We ran r2SCANh on carlinite (Tl2S) and found that its calculated direct gap E_g^dir is 1.75 eV. As measured, it has a band gap of 1.12 eV (anti-CdI2-type superstructure, optical absorption).
We ran LAK on C14 ScMn2 (P63/mmc) and found that its a is 5.453 Å and its c-axis lattice parameter is 8.760 Å. Experiment gives it a = 5.03, c = 8.19 Å (MgZn2 type (C14)).
When Cs2CdSn3Se8 (P212121) is calculated with vdW-DF-cx, the formation enthalpy is -0.64 eV atom⁻¹.
We ran PBE0 on LaAgSb2 (P4/nmm) and found that its volume is 26.6 Å^3/atom.